r²SCAN+rVV10 gives C18H20B2F6MnN12Sb (P-1) a mean F Bader volume of 16.5 Å^3.
r2SCAN meta-GGA predicts that L12 triiron aluminide (#221) has an interband ε2 at 3 eV of 14 and an interband ε2 at 5 eV of 5.6.
r2SCAN meta-GGA predicts that Hf4InC2P (P-6m2) has an average net Bader charge per Hf atom of 1.77 e, an average net Bader charge per In atom of -0.96 e, an average net Bader charge per C atom of -2.25 e and an average net Bader charge per P atom of -1.61 e.
r²SCAN+rVV10 gives Ba3Pd4Bi2As2 (P-3m1) an atomic volume of 27.2 Å3/atom.
r2SCAN meta-GGA gives Al₁₀LaRu₂ (#63) a CIELAB lightness L* of 81, a colour parameter a* of 0.00, a CIE 1976 b* coordinate of 1 and a chroma in the CIE L*a*b* colour space of 1.
r2SCAN meta-GGA gives Ag₂AuSn (#119) a bandwidth of hyperbolic dispersion of 0.00 eV and an average interband dielectric loss factor ε″ over the 800–2500 nm band of 52.
r2SCAN meta-GGA gives B₄Ir₃Pd₂Y₂ (#69) a Fermi-level DOS including spin-orbit effects of 0.40 per eV per atom.
r²SCAN+rVV10 predicts that H₈MnN₄S₄Sb₂ (#15) has an atomic volume of 13.1 Å3/atom. As measured, it has a volume of 13.35 Å³/atom (293 K, diffraction).
r2SCAN meta-GGA gives Ba₂HfO₂S₂ (#139) a ΔE_hull of 87 meV atom⁻¹, an E_coh per atom of 6.08 eV atom⁻¹, a crystallographic density Dx of 6.20 g/cm3 and a ΔEf with SOC of -2.928 eV atom⁻¹.
r²SCAN with spin–orbit coupling gives AlCuMg₃₀O₃₂ (#123) a r2SCAN gap with SOC of 1.95 eV.
r2SCAN meta-GGA predicts that AsCu₂MgSe₄ (#121) has an interband ε2 at 0.5 eV of 3.3, an interband ε2 at 0.75 eV of 6.2, an interband ε2 at 1 eV of 6.9, an interband ε2 at 1.25 eV of 4.4, an interband ε2 at 1.5 eV of 4.7 and an interband ε2 at 2 eV of 5.8.
r2SCAN meta-GGA predicts that magnesium oxide (#156) has a Mg–O nearest-neighbor distance of 1.97 Å.